DFT results

barium monogermanide (space group Cmcm)
functional: r2SCAN+rVV10
volume: 32.4 Å³ per atom
experimental value: volume = 32.45 Å³/atom (diffraction)

YTh₂N₂ (yttrium thorium nitride) (space group P3̄m1), (011̄3) surface plane
functional: r2SCAN
surface energy: 1.03 J/m²

KCa₄P₂I₃ (space group R3̄m)
functional: r2SCAN
volume: 31.8 Å³ per atom

Ti2GeSi3 (space group Pmma), (001) surface, sites: 1
functional: RPA, on RPBE's structures
adsorption energy of H in the RPA: 0.10 eV
adsorption energy of CO in the RPA: -0.55 eV
adsorption energy of H less that of CO in the RPA: 0.66 eV